triclinic ordered CuIn0.5Al0.5SSe (P1); DFT (PBEsol); lowest optical phonon at the zone centre (negative if imaginary): 65.38 cm⁻¹
Na2HgO2 (I4/mmm), -1.5% uniaxial strain along [100]; GW (G₀W₀@PBE); calculated smallest direct gap: 3.434 eV
monoclinic HfZr2S6 (C2/m); DFT (r2SCAN); volume: 23.0 Å³ per atom
trigonal CdGa2SnO6 (P-3m1); rVV10 (remark: without LO-TO splitting); top optical phonon: 712 cm⁻¹
Sn3TaSe6Te2 (P2/m); rev-vdW-DF2; calculated band gap: 0.00 eV
cubic Cu7Al (Fm-3m); DFT (r2SCAN); volume: 11.8 Å³ per atom
Ti2CoPtNi2Zn2 (C222); hybrid DFT (HSE06); volume: 12.8 Å³ per atom
triclinic Al2SeSBr2 (P-1); r²SCAN+D4; energy of formation: -1.30 eV per atom
tetragonal Zr2AuZn (P4mm); hybrid DFT (HSE06); density of states within about 0.2 eV of the Fermi level: 0.250 states/eV per atom; mean Fermi velocity: 6.538 10⁵ m/s
triclinic WSCl4 (P-1), under 1 GPa; r²SCAN+D3(BJ); lowest optical phonon at the zone centre (negative if imaginary): 51.57 cm⁻¹
trigonal SnGeSi4 (P3m1); DFT (PBEsol); elastic Debye temperature: 402.2 K
monoclinic GaBi3SeTe5 (Pm); r²SCAN+SOC (remark: doubtful: it includes the strain energy of another functional's geometry); energy of formation: -0.21 eV per atom
monoclinic Hf2Ta3VC4 (C2); DFT (PBEsol) (remark: doubtful: it relaxed to a cell whose proportions differ from the given one's by over 8%); energy of formation: -0.72 eV per atom
SO2 (P1), at 0.5 GPa; PET-MAD-S 1.6+D3(BJ) (machine-learned potential); volume: 17.3 Å³ per atom [experiment: SO2 (Aea2) at ambient pressure: volume = 18.45 Å³/atom (143 K, diffraction)]
tetragonal Ta3Mo5 (P4mm); DFT (r2SCAN); density of states within about 0.2 eV of the Fermi level: 0.510 states/eV per atom
orthorhombic MgSiAsP (I212121); DFT (PBEsol); bulk modulus: 68 GPa
trigonal ordered Ti0.25Zr0.75S1.25Se0.75 (P3m1); hybrid DFT (HSE06) (remark: doubtful: it includes the strain energy of another functional's geometry); energy of formation: -1.57 eV per atom
RuIr3 (Pmmm); DFT (PBEsol) (remark: doubtful); mean Fermi velocity: 5.547 10⁵ m/s
LiCaRuGa3 (R3m), +1.5% biaxial strain in the (0001) plane; hybrid DFT (HSE06); calculated band gap: 0.00 eV
antifluorite Li2O, (110)-plane biaxial strain: +2.4%; r²SCANh; calculated band gap: 6.43 eV [experiment: unstrained Li2O (Fm-3m): band gap = 8.0 eV]
tetragonal TaNiIr2 (I-4m2); DFT (r2SCAN); volume: 14.1 Å³ per atom
cubic Pd3In (Pm-3m), (111)-plane biaxial strain: +0.75%; DFT (r2SCAN) (remark: without LO-TO splitting); top optical phonon: 193 cm⁻¹
Ca5B3O9F (Cm), +1.5% uniaxial strain along [010], other dimensions held; DFT-LDA; calculated smallest direct gap: 4.072 eV
trigonal In4Ga2P3As3 (P3m1); DFT-LDA; energy of formation: -0.24 eV per atom